[r2SCAN] orthorhombic copper(I) dicyanamide (Pnma), ε_biax = -2% in the (001) plane (remark: doubtful): orientationally averaged effective hole mass (harmonic average) = 3.106 m₀
[HSE06] monoclinic Ca3In2As4 (C2/m) (remark: doubtful): average electron effective mass = 0.10 m₀
[PBEsol0] trigonal LaHfSbO6 (P312), ε_biax = -0.5% in the (11-20) plane: calculated direct band gap = 5.868 eV, median ħω of optical transitions = 11.48 eV
[r2SCAN+rVV10] dry ice (carbon dioxide) (remark: doubtful): orientationally averaged effective hole mass (harmonic average) = 4.045 m₀
[PBEsol] monoclinic HgZn4SeTe4 (Cm), pressurized to 1.5 GPa: calculated direct band gap = 0.536 eV
[HSE06] orthorhombic barium metaniobate (Pmma), (010) in-plane biaxial strain of +1.6%, no out-of-plane cell relaxation: calculated direct band gap = 3.847 eV; vs experimental value: unstrained BaNb2O6 (C2221): band gap = 3.77 eV (powder, diffuse reflectance)
[PBEsol] tetragonal WCo2Zn (P4/mmm): lattice parameter a = 2.692 Å, unit-cell edge length c = 6.638 Å, density ρ = 12.67 g/cm³, mean NN distance = 2.506 Å
[SevenNet-l3i5 (machine-learned potential)] Y2AgGe6 (Amm2): softest optical mode frequency at q = 0 (negative if unstable) = -84.09 cm^-1
[LDA] cubic BeTiIrAl (F-43m) (remark: without LO-TO splitting): highest Γ-point phonon frequency = 406 cm^-1
[r2SCAN+D3(BJ)] orthorhombic carbon disulphide (Pbcn), pressurized to 2 GPa: H − H(P42/mnm) = -10.93 meV atom⁻¹
[TM] tetragonal CoCuAl2 (I4/mmm), -1% [110] uniaxial strain: DOS within ~0.2 eV of EF = 0.483 states/eV per atom
[BEEF-vdW] rhombohedral Nb8CuNi3Ga12 (R-3m): average volume per atom = 15.0 A^3/atom
[r2SCAN] NaLiRu2Se6 (C2): DOS within ~0.2 eV of EF = 0.220 states/eV per atom
[PET-OMat-S (machine-learned potential)] tetragonal KLuTe4 (P4/nbm): formation enthalpy = -0.89 eV per atom
[PET-OMat-S+D3(BJ) (machine-learned potential)] rhombohedral Zn7S2Se2Te3 (R3m): bulk modulus B0 = 57 GPa
[MACE-MPA-0 (machine-learned potential)] Ti4IrAl5 (P4/mmm): stiffness matrix element C44 = 114.7 GPa, VRH Poisson's ratio = 0.277, longitudinal sound velocity vl (polycrystalline) = 6.475 km/s, isotropic aggregate VS = 3.596 km/s, θD from elastic constants = 476.0 K
[SevenNet-0 (machine-learned potential)] Pb2Sc2O5 (P4/mmm): average volume per atom = 15.2 A^3/atom
[PET-MAD-S 1.6 (machine-learned potential)] cubic gallium monosulfide (Fm-3m): longitudinal sound velocity vl (polycrystalline) = 5.160 km/s, isotropic aggregate VS = 2.776 km/s, θD from elastic constants = 355.0 K; vs experimental value: GaS (hexagonal, P63/mmc): Debye temperature = 215 K
[HSE06] Co2AlInO8 (P-1), spins ferromagnetic: calculated band gap Eg = 0.00 eV
[OFR2] orthorhombic VCu5 (Cmmm) (remark: doubtful: it includes the strain energy of another functional's geometry): formation enthalpy = 0.13 eV per atom
[r2SCAN] tetragonal La3Fe2O3P2 (I4/mmm), +1.5% [100]/[001] shear strain: DOS within ~0.2 eV of EF = 0.355 states/eV per atom, strain energy = 0.682 meV atom⁻¹, shearing stress = 0.961 GPa
[SevenNet-l3i5 (machine-learned potential)] NaIn2Br3 (C2/m), C2 order with 50% unlike pairs: shear modulus (VRH average) = 5.45 GPa, VRH Young's modulus = 14.39 GPa, Γ-point frequency of the computational cell's topmost phonon branch = 118.0 cm^-1, total-energy difference E − E(ordered Immm) = -1.254 meV atom⁻¹, VRH Poisson's ratio = 0.319, longitudinal sound velocity vl (polycrystalline) = 2.295 km/s
[PBEsol] tetragonal Zr2Nb2FeCo (P4212): DOS within ~0.4 eV of EF = 1.228 states/eV per atom
[rev-vdW-DF2] AgAuS (P1), P1 order with 62% unlike pairs: average electron effective mass = 0.37 m₀
[rVV10] trigonal InBi4Se7 (P-3m1), ε_biax = +1% in the (0001) plane: strain energy = 1.035 meV atom⁻¹, half-trace of the in-plane stress tensor (compression negative) = 0.617 GPa
[vdW-DF3-opt2] monoclinic WSn2S4Se2 (C2/m): DOS within ~0.2 eV of EF = 0.487 states/eV per atom
[LDA] tetragonal WMn2Zn (P4/mmm): formation enthalpy = 0.08 eV per atom
[rMS-RPBEl] Pt3Se4Te2 (Cm) (remark: doubtful: it includes the strain energy of another functional's geometry): formation enthalpy = -0.33 eV per atom
[CHGNet 0.3.0 (machine-learned potential)] monoclinic Hf2Ti4NiSb (Pm), ε_biax = +0.8% in the (100) plane: average volume per atom = 18.2 A^3/atom
[rev-vdW-DF2] rhombohedral Ba2TlNbO6 (R-3): calculated direct band gap = 2.466 eV
[HSE06] orthorhombic gallium orthovanadate (Cmcm), +1.5% [100] uniaxial strain: average volume per atom = 11.6 A^3/atom
[HSE06] tetragonal BaCaCuZn4Ge3 (P-4m2), ε_biax = +1.5% in the (001) plane: DOS within ~0.4 eV of EF = 0.280 states/eV per atom, strain energy = 2.400 meV atom⁻¹, half-trace of the in-plane stress tensor (compression negative) = 1.055 GPa